DFT results

1. Na2LiN3C3O3 (Cm), P_N (site 1 of 2), 1 out of 9: HSE06@PBE calculated widest band gap in the vicinity of the Fermi level 4.766 eV, calculated occupied-unoccupied gap 4.766 eV
2. (010) TiNbSi4 surface (Amm2), 3.5 Å thick: PBEsol mean nearest-neighbour distance 2.462 angstrom, film thickness (nucleus to nucleus) 3.164 angstrom, min. internuclear distance 2.365 angstrom
3. (11-20) MgGeN2 surface (P3m1), 8.0 Å thick: PBEsol electron affinity 4.10 eV
4. MgCdZnS3 (P3m1), Te_S (next to 3 Cd and 3 Zn), 1 out of 12: PBEsol lattice constant a 3.717 angstrom, cell parameter along the c axis 9.148 angstrom, mean dopant–neighbour distance over the 6 closest atoms 2.763 angstrom, relative change in volume per atom 3.652 %
5. D024 HfPd3 (P63/mmc), (0001) surface, 16.3 Å film: r2SCAN E_vac − EF 4.89 eV
6. Zr4CN3 (Pm-3m): PBEsol average DOS within approximately ±0.4 eV of the Fermi level 0.285 states/eV per atom, energy relative to the composition-weighted average of ZrN and ZrC in their Fm-3m forms -33.54 meV/atom
7. CaCd2Sb2 (C2/m): r2SCAN atomic volume 28.9 A^3/atom; vs measured: CaCd2Sb2 (P-3m1): volume 28.44 Å³/atom (diffraction)
8. beta-GaS (P63/mmc), Cd_Ga, biaxial ε∥ = -2.25% on (0001), doping level 1/16: PBE+D3(BJ) lattice constant a 3.506 angstrom, mean dopant–neighbour distance over the 4 closest atoms 2.500 angstrom, relative change in volume per atom -0.839 %
9. (100) AuPS4 surface (I-4), 16.4 Å thick: r2SCAN electron affinity 5.57 eV
10. TaNbTi6Si8 (Fmmm): PET-OMat-S (machine-learned potential) formation energy -0.47 eV/atom
11. TaC (P63mc): PBEsol average DOS within approximately ±0.4 eV of the Fermi level 0.355 states/eV per atom
12. In2AlGa3Se4S2, 2D sheet: HSE06@PBE (remark: doubtful) electron affinity 3.62 eV
13. CaMgZn4As4 (P-1), As_i^{0}, 30-atom host supercell, chemical potentials taken from the elemental phases: BLYP (remark: doubtful: it includes the strain energy of another functional's geometry) formation energy E_f 3.25 eV
14. AgInS2 (Fdd2), Zn_Ag, biaxial ε∥ = -1% on (110), doping level 1/8: r2SCAN substitutional energy -0.14 eV
15. (100) B2Te5 surface (I4/m), 12.0 Å thick: PBE electron affinity 4.44 eV
16. PbCdSeTe (R3m), Sb_Te, 1 out of 7: PET-OMAD-S (machine-learned potential) substitutional energy 1.11 eV